Calculated properties

Compound & Symmetry & Case & Theory & Remark & Result & experiment \\
\hline
CuGeAsTe & R3m, No. 160 & neutral As self-interstitial, 28-atom host supercell, chemical potentials taken from the elemental phases & GGA-PBEsol & - & E$_f$ 1.55 eV & - \\
MoSi2-type PdTi$_2$ & I4/mmm, No. 139 & In-for-Ti substitution, on 1 of 18 sublattice sites & DFT-LDA & doubtful: it includes the strain energy of another functional's geometry & substitutional energy 0.20 eV & - \\
ordered Ga$_{0.75}$Al$_{0.25}$P & P3m1, No. 156 & neutral Ga monovacancy (site 6 of 6), supercell of 48 atoms & r²SCAN & - & mean outward relaxation of the nearest neighbours around the defect -0.097 angstrom; maximum atomic displacement in the host lattice 0.142 angstrom & - \\
ScBr$_3$ & R-3, No. 148 & freestanding sheet, 4-layer stack & DFT-LDA & - & electron affinity 4.63 eV & - \\
BaIn4Ge2 & P42/mnm & (001) surface, 11.2 Å film & GGA-PBEsol & - & work function Φ 3.82 eV & - \\
chloromagnesite (MgCl$_2$) & - & - & r2SCAN+D3(BJ) & - & volume per atom 21.8 Å³/atom & volume = 21.88 Å³/atom (diffraction) \\
ordered PbS$_{0.5}$Se$_{0.25}$Te$_{0.25}$(10-10) & R-3m, No. 166 & thickness t = 6.2 Å & HSE & - & computed VBM–CBM gap 0.80 eV & - \\
Ta2W5MoN8 & P1 & neutral W vacancy (site 2 of 5), 32-atom cell & MS0 & - & average DOS within approximately ±0.4 eV of the Fermi level 0.354 states/eV per atom & - \\
CsTiO6I & P312 & (11-20) surface, 7.8 Å film & r²SCAN & - & γ$_{surf}$ 0.60 J m⁻² & - \\
Hf2Zr7 & P-62m & (10-10) surface, 22.4 Å film & r²SCAN & - & work function Φ 4.20 eV & - \\
Ag$_4$Au & I4/mmm, No. 139 & - & GGA-PBEsol & without LO-TO splitting & highest-frequency Γ mode without LO–TO splitting 169 cm^-1 & - \\
Nb6Cu7 & R-3m & (10-11) surface, 12.6 Å film & optB88-vdW & - & average DOS within approximately ±0.2 eV of the Fermi level 0.958 states/eV per atom & - \\
ZnAg$_2$F$_5$(010) & Cmcm, No. 63 & thickness t = 10.8 Å & r²SCAN & - & work function Φ 7.38 eV & - \\
CuIr$_2$Sr$_2$Si$_3$(010) & Amm2, No. 38 & thickness t = 6.3 Å & r²SCAN & - & computed VBM–CBM gap 0.00 eV & - \\
Zn$_3$AgAu$_4$Sr$_2$ & C222, No. 21 & - & HSE12s & - & average DOS within approximately ±0.4 eV of the Fermi level 0.335 states/eV per atom & - \\
AgScSe$_2$(100) & P2$_1$2$_1$2$_1$, No. 19 & thickness t = 9.9 Å & GGA-PBEsol & - & γ$_{surf}$ 0.56 J m⁻² & - \\
Sc5CuS8 & F-43m & neutral Sc vacancy (6-fold site), 28-atom cell & GGA-PBEsol & doubtful & cell spin magnetic moment 0.312 μB; maximum spin magnetic moment on a single atom 0.058 μB & - \\
BiYLaTe & R3m, No. 160 & neutral Y monovacancy, supercell of 52 atoms & r2SCAN+SOC & - & average DOS within approximately ±0.4 eV of the Fermi level 0.395 states/eV per atom & - \\
TaRhAl2 & P4/mmm & (110) surface, 8.3 Å film & HSEsol & - & computed VBM–CBM gap 0.00 eV & - \\
ZrCuTlSe$_3$(110) & Cmcm, No. 63 & thickness t = 11.0 Å & r²SCAN & - & ionization potential 5.20 eV & - \\
Pd$_4$RuTi$_3$ & P4/mmm, No. 123 & Au-for-Pd substitution (next to 8 Pd, 1 Ru and 5 Ti), on 1 of 16 sublattice sites & PET-OMAD-S (machine-learned potential) & - & substitutional energy 0.23 eV & - \\
Ni$_5$Mo & F-43m, No. 216 & Pb-for-Mo substitution, on 1 of 4 sublattice sites & WC & - & average DOS within approximately ±0.4 eV of the Fermi level 1.144 states/eV per atom & - \\
BiCa$_4$Te$_2$I(100) & I4/mmm, No. 139 & thickness t = 12.7 Å & HSE & - & computed minimum direct band gap 1.922 eV & - \\
Fe$_6$SiGe$_2$(10-10) & P-62m, No. 189 & thickness t = 5.6 Å & r²SCAN & - & magnetization M 1.68 μB per atom & - \\